SevenNet-l3i5 (machine-learned potential) predicts that monoclinic Bi$_{2}$Ge$_{2}$O$_{7}$ (C2/m, #12) has a volume per atom of 15.5 Å³/atom.

GGA-PBEsol gives hexagonal BaAgBi (P6$_{3}$/mmc, #194) a volume per atom of 31.9 Å³/atom. Experiment gives BaAgBi (P63/mmc) a volume of 32.39 Å³/atom (diffraction).

HSE predicts that Ca4ZnCu5Al2 (Amm2) has a volume per atom of 19.2 Å³/atom.

GGA-PBEsol predicts that cubic TaRhCoZn (F$\bar{4}$3m, #216) has a volume per atom of 13.5 Å³/atom.

GGA-PBEsol gives orthorhombic Sb$_{2}$GeO$_{5}$ (Cmc2$_{1}$, #36) a volume per atom of 14.0 Å³/atom.

PET-OMat-S (machine-learned potential) predicts that tetragonal FePd$_{3}$ (I4/mmm, #139) has a volume per atom of 14.7 Å³/atom.

GGA-PBEsol predicts that Sr2BiSbO4BrCl (Pm) has a volume per atom of 21.7 Å³/atom.

r²SCAN gives tetragonal Co$_{2}$TlSe$_{2}$ (I4/mmm, #139) (remark: doubtful: it relaxed to a cell whose proportions differ from the given one's by over 8%) a volume per atom of 20.9 Å³/atom. Experiment gives it a volume of 19.73 Å³/atom (diffraction).

PET-OMAD-S (machine-learned potential) gives monoclinic Li$_{3}$Ag$_{4}$Au$_{4}$ (Cm, #8) a volume per atom of 15.9 Å³/atom.

HSE gives KZnSb (P63/mmc) a volume per atom of 31.8 Å³/atom. In experiments on KZnSb (P63/mmc), the volume is 31.24 Å³/atom (diffraction).

r²SCAN predicts that Li2Cu6ZrTiTe8 (F-43m) has a volume per atom of 25.7 Å³/atom.

HSE predicts that tetragonal IrGaO$_{4}$ (I4$_{1}$md, #109) has a volume per atom of 10.2 Å³/atom.